Computed values

Task: estimate the r²SCAN result for a neutral Mg-on-Zn antisite defect (site 1 of 2) in orthorhombic MgCd₄Zn₂Te₇ [Imm2] (28-atom host supercell, chemical potentials taken from the elemental phases).
Answer: formation enthalpy -1.02 eV

Task: estimate the HSE06 result for the tetragonal MgBeSe₂ (110) surface [I-42d] (8.0 Å thick layer).
Answer: surface energy γ 0.47 J/m2

Q: What does GGA-PBEsol give for θ-Al₂Cu?
A: The average volume per atom is 14.5 A^3/atom.
As measured, it has a volume of 14.96 Å³/atom (diffraction).

Q: What does HSE06 give for monoclinic CaSe₂O₅ [C2/c]?
A: The a-axis lattice constant is 8.216 Å, the unit-cell edge length b is 11.62 Å, the cell length c is 6.301 Å, the density is 3.479 g/cm3, the ⟨d_NN⟩ is 1.755 Å and the lattice angle β of the conventional cell is 118.0 degrees.

Task: estimate the HSE06 result for tetragonal ordered LaP₀.₂Sb₀.₈ [I4/mmm] (remark: doubtful: it includes the strain energy of another functional's geometry).
Answer: enthalpy of formation -1.54 eV atom⁻¹

Q: What does r2SCAN+D3(BJ) give for rhombohedral V₃Mo₃Si₂ [R32]?
A: The electronic DOS in a window of about ±0.4 eV centered on the Fermi energy is 0.451 states/eV per atom.

Task: estimate the BEEF-vdW result for the rhombohedral Mg₂YCu₂Ge₂ (11-20) surface [R-3m] (10.5 Å thick layer).
Answer: WF 4.13 eV

Task: estimate the r2SCAN+D3(BJ) result for a neutral Ta-on-Pd antisite (site 3 of 4) in MgTa2Pd9 [P4/mmm] (24-atom cell, from the pure elements).
Answer: formation enthalpy 1.18 eV

Q: What does r2SCAN+rVV10 give for a neutral Si monovacancy (site 1 of 3) in tetragonal La₂RhNi₃Si₄ [P-4m2] (30-atom host supercell, chemical potentials taken from the elemental phases)?
A: The formation enthalpy is 2.41 eV.

Task: estimate the r²SCAN result for a neutral Ba vacancy in Ba2Lu2O5 [Ima2] (36-atom cell).
Answer: mean radial shift ⟨Δr⟩ of the defect's first neighbours (negative if inward) 0.175 Å and largest displacement magnitude among host-lattice atoms 0.360 Å

Task: estimate the MACE-MPA-0 (machine-learned potential) result for the (110) surface of CsHgBrI2 [P21/m] (10.2 Å film).
Answer: surface energy γ 0.03 J/m2

Q: What does GGA-PBEsol give for monoclinic CuInTeS [Cc]?
A: The average volume per atom is 24.7 A^3/atom.

Task: estimate the GGA-PBEsol result for Sr incorporated on the K sublattice in monoclinic KReO₄ [C2/c] (1/4 substitution).
Answer: ΔE_sub -1.21 eV

Q: What does HSE06 give for the monoclinic Ba₄Ag₂N (010) surface [P2₁/m] (3.8 Å thick layer)?
A: The calculated VBM–CBM gap is 0.00 eV.

Q: What does r²SCAN give for TiPd2Zn3 [P4mm]?
A: The magnetic moment is 0.11 μ_B/atom.

Q: What does LDA give for the cubic NiGe₂ (311) surface [Fm-3m] (8.5 Å thick layer)?
A: The electronic DOS in a window of about ±0.2 eV centered on the Fermi energy is 0.405 states/eV per atom.

Q: What does HSE06 give for the hexagonal LaNi₂In (11-20) surface [P6₃/mmc] (11.0 Å thick layer)?
A: The electronic DOS in a window of about ±0.2 eV centered on the Fermi energy is 0.516 states/eV per atom.

Task: estimate the r2SCAN+SOC result for the neutral Li interstitial in rhombohedral Ag₂TcI₆ [R-3] (36-atom supercell).
Answer: electronic DOS in a window of about ±0.4 eV centered on the Fermi energy 0.764 states/eV per atom

Task: estimate the HSE06 result for the orthorhombic BeGeN₂ (100) surface [Pna2₁] (10.3 Å thick layer).
Answer: EA 3.52 eV

Task: estimate the GGA-PBEsol result for a neutral Al-on-Nb antisite in NbNiCuAl [F-43m] (32-atom cell, from the pure elements).
Answer: formation enthalpy -0.79 eV

Q: What does GGA-PBEsol give for the neutral Pd self-interstitial in monoclinic PtPdTeSe₃ [Pc] (24-atom supercell)?
A: The electronic DOS in a window of about ±0.4 eV centered on the Fermi energy is 0.382 states/eV per atom.

Task: estimate the HSE06 result for the (001) surface of tetragonal YC2 [I4/mmm] (12.3 Å film).
Answer: calculated VBM–CBM gap 0.00 eV
When bulk YC2 (CaC2 type (C11a), body-centred tetragonal, I4/mmm) is measured, the band gap is 0 eV (a metal, no gap).

Task: estimate the BLYP result for the (110) surface of NbMo2 [I4/mmm] (13.4 Å film).
Answer: electronic DOS in a window of about ±0.2 eV centered on the Fermi energy 0.676 states/eV per atom

Q: What does GGA-PBEsol give for a slab model of the (110) surface of La₂AuCu (film thickness ~8 Å, plane indexed on the ordered lattice, Hg replacing the outermost Au atoms)?
A: The electronic DOS in a window of about ±0.2 eV centered on the Fermi energy is 0.906 states/eV per atom.